## Ga2Al2Sb2O9 (Pbam), temperature: 300
hybrid DFT (HSE06) results
HSE06 lattice thermal conductivity κ_lat in the c direction at room temperature from the phonon Boltzmann equation: 11.47 W/(m·K)

## MoCoB₂ (Pnma, #62)
DFT (r2SCAN) results
volume per atom: 9 Å³ per atom

## Ca₂Pd₂Ga (C2/c, #15)
DFT (r2SCAN) results
mass density: 5.65 g/cc
energy above the lowest-energy combination of other phases: -36 meV atom⁻¹
cohesive energy (E_coh): 3.84 eV atom⁻¹
D(E_F): 0.23 per eV per atom

## Zn₂GeS₄ (I4̄, #82), wavelength: 580, thickness: 500, diameter: 5, bias: 0, gap: HSE06, bands: semilocal
a photodiode's simulation (drift-diffusion, with HSE06's gap and AMSET on r2SCAN's bands) results
quantum efficiency η at λ = 580 nm: 0.00 %
bandwidth × quantum efficiency: 0.00 GHz

## Y₄PtZn (F4̄3m, #216), (331) facet
DFT (r2SCAN) results
γ_surf: 1.2 J m⁻²

## Nb3Pd (Cmmm)
DFT (r2SCAN) results
G-modulus: 60 GPa
modulus of elasticity: 163 GPa

## Ce₃Ta₂N₆ (I4/mmm, #139)
DFT (r2SCAN) results
volume per atom: 15 Å³ per atom

## Ba₂Cd₂Bi₃ (C2/m, #12)
r2SCAN+rVV10 results
mass density: 7.52 g/cc
energy above the lowest-energy combination of other phases: -4 meV atom⁻¹
cohesive energy (E_coh): 2.84 eV atom⁻¹
D(E_F): 0.02 per eV per atom

## HgGaSbTe (R3m, #160)
Boltzmann equation in r2SCAN+rVV10 results
remark: without scattering by electrons
ratio of maximum to minimum directional lattice thermal conductivity at room temperature from the Boltzmann transport equation with the r2SCAN functional: 1.80
smallest principal value of the lattice thermal conductivity tensor at room temperature from the Boltzmann transport equation with r²SCAN: 1.21 W/(m·K)
isotropic average of the lattice thermal conductivity tensor at room temperature (Boltzmann transport, r2SCAN meta-GGA): 1.85 W/(m·K)
average lattice thermal conductivity at room temperature for a grain size of 20 nm (r2SCAN+rVV10): 1.008 W/(m·K)

## AuSb (P6₃/mmc, #194)
r2SCAN+rVV10 results
G-modulus: 19 GPa
modulus of elasticity: 54 GPa

## ScMoO₄ (P1̄, #2), no spin
DFT (r2SCAN) results
mass density: 4.95 g/cc
cohesive energy (E_coh): 6.31 eV atom⁻¹

## Ni7SbAs2 (P63cm)
r2SCAN+rVV10 results
net magnetic moment μ: 0.0 μB/atom

## hexagonal Rb₂MnF₆
hybrid DFT (HSE06) results
theoretical direct band gap: 5.90 eV
mass density: 3.69 g/cc
energy above the lowest-energy combination of other phases: -58 meV atom⁻¹
experiment: density = 3.98 g/cm³ (hexagonal, K2MnF6 type, X-ray density)

## MoAl4 (Cmmm)
r2SCAN, from the Fermi surface results
mean plasma energy ħω_p: 5.15 eV

## CsCr₂Se₄ (P2/m, #10), u: 7.5, double counting: fixed, bands: r2scan, kelvin: 600
r2SCAN+DMFT at 600 K with U = 7.5 eV and a fixed double counting results
remark: sensitive to the assumed scattering
thermoelectric power factor S²σ of the paramagnetic phase at 600 K from DMFT: 2.8 μW/(cm K²)

## MnGe₂Se₄ (R3̄m, #166)
DFT (r2SCAN) results
net magnetic moment μ: 0.0 μB/atom

## Mn₆Co₆Ga₃Ge (R3̄m, #166), (011̄2) facet
DFT (r2SCAN) results
electron work function: 3.9 eV

## GeSb₂Se₄ (R3m, #160)
r2SCAN+rVV10 results
K_0: 37 GPa

## BaHf(BO3)2 (R-3c)
DFT-PBEsol results
volume per atom: 13 Å³ per atom
experiment: BaHf(BO3)2 (R3c): volume = 13.00 Å³/atom (295 K, diffraction)

## Cd₃BeSe₄ (I4̄2m, #121)
r2SCAN, at 300 K with vibrations results
vibrationally corrected r²SCAN volume at room temperature: 25.54 Å³ per atom

## Sc₆Al₂O (Fm3̄m, #225)
DFT (r2SCAN) results
remark: the magnetic order is undecided
net magnetic moment μ: 0.0 μB/atom

## delafossite CoPdO2 (R-3m)
DFT (r2SCAN) results
−Re(ε)/Im(ε) at a wavelength of 633 nm: 0.00
optical reflectivity at a wavelength of 633 nm: 38 %
difference in %R between polarizations (λ = 633 nm): 7 points
average interband ε_2 from 800 to 2500 nm: 6.1
average C_abs/V of a small sphere in water (λ = 700–1350 nm): 7.8 μm² per μm³
average C_abs/V of a small sphere in water (λ = 400–700 nm): 16.2 μm² per μm³

## Sc₃HfN₄ (Pm3̄m, #221), spin-orbit: if heavy
Ziman's formula (on r2SCAN's electron-phonon coupling, with PBEsol's spin-orbit correction) results
relative increase in electron-phonon resistivity with temperature at room temperature in r²SCAN (spin-orbit correction included, if any): 0.515 % per K

## CdBeS₂ (Pna2₁, #33)
DFT (r2SCAN) results
formation energy: -1.0 eV atom⁻¹